Calculated properties

| formula | symmetry | system | functional | remark | result | observed |
|---|---|---|---|---|---|---|
| tetragonal intermetallic BaPd$_{2}$InAl(100) surface | P4/nmm | 6.8 Å thick | mBEEF | - | electronic density of states near the Fermi level (within about 0.2 eV) 0.538 states/eV per atom | - |
| B2NP | P-4m2 | - | DFT (r2SCAN) | - | a 2.904 angstrom; unit cell dimension c 8.170 angstrom | - |
| monoclinic molybdenum indium oxide MoInO$_{4}$ | C2/c | - | MACE-MPA-0 (machine-learned potential) | - | volume per atom 12.2 A^3/atom | - |
| orthorhombic intermetallic PtAg$_{2}$Cu$_{3}$(110) surface | Pmmm | 8.8 Å thick | hybrid DFT (HSE06) | - | calculated bandgap 0.00 eV | - |
| orthorhombic palladium zinc arsenide Pd$_{14}$ZnAs | Amm2 | neutral Pd monovacancy (site 6 of 7), pure-element reservoirs, 32-atom supercell | DFT-PBEsol | - | ΔE$_{f}$ 1.04 eV | - |
| trigonal lanthanum bismuth telluride La$_{3}$Bi$_{2}$Te(11-20) surface | P-3m1 | 6.9 Å thick | hybrid DFT (HSE06) | - | electronic density of states near the Fermi level (within about 0.2 eV) 0.403 states/eV per atom | - |
| rhombohedral cobalt gallium nitride Co$_{3}$GaN | R-3m | - | hybrid DFT (HSE06) | doubtful: the cells may be in different spin or electronic states, so their differences needn't come from the stated change | maximum atom-resolved spin moment 1.122 μ_B | - |
| triclinic GaIn$_{2}$PAs$_{2}$ | P1 | S replacing P, site fraction 1/6 | hybrid DFT (HSE06) | - | calculated max. energy gap near E$_{F}$ 0.714 eV; calculated HOMO-LUMO gap 0.000 eV | - |
| cubic Zn$_{3}$N$_{2}$ | - | Se replacing Zn, site fraction 1/24 | HISS | - | calculated max. energy gap near E$_{F}$ 1.545 eV; calculated HOMO-LUMO gap 1.545 eV | Zn3N2 (Ia-3): band gap 0.99 eV (film, optical gaps extrapolated to remove the Moss-Burstein shift) |
| cubic iridium germanide IrGe$_{2}$ | Fm-3m | Sb replacing Ge, site fraction 1/16 | rev-vdW-DF2 | - | electronic density of states near the Fermi level (within about 0.4 eV) 0.414 states/eV per atom | - |
| orthorhombic Cu$_{3}$AsTe$_{4}$(110) surface | Pmn2$_{1}$ | 10.9 Å thick | DFT (r2SCAN) | - | average distance from each atom to its closest neighbor 2.528 angstrom; slab thickness d between the centres of the outermost atoms 10.25 angstrom; minimum interatomic distance 2.455 angstrom | - |
| orthorhombic intermetallic Sr$_{2}$Sn$_{2}$Bi | Cmmm | - | r²SCAN+SOC | doubtful: it includes the strain energy of another functional's geometry | formation energy from the elements -0.70 eV per atom | - |
| trigonal intermetallic RuRh(0001) surface | P-3m1 | 17.1 Å thick | DFT (r2SCAN) | - | electronic density of states near the Fermi level (within about 0.2 eV) 1.035 states/eV per atom | - |
| orthorhombic SiSe | Cmc2$_{1}$ | atomically thin sheet, layer count 1 | HSE06+D3 | doubtful | calculated smallest direct gap 0.897 eV; harmonic average of the effective mass of holes over crystal directions 0.381 m_e | - |
| tetragonal tantalum tungsten silicide Ta$_{2}$WSi$_{2}$(101) surface | P4/mbm | 12.4 Å thick | r²SCAN+SOC | - | calculated bandgap 0.00 eV | - |
| triclinic calcium thallium bromide CaTl$_{2}$Br$_{4}$ | P-1 | neutral H in an interstitial position, 35-atom supercell | DFT (r2SCAN) | doubtful: the moment doesn't fit the electron count, so bands are partly filled on this k-mesh | total magnetic moment per cell 0.766 μ_B; maximum atom-resolved spin moment 0.084 μ_B | - |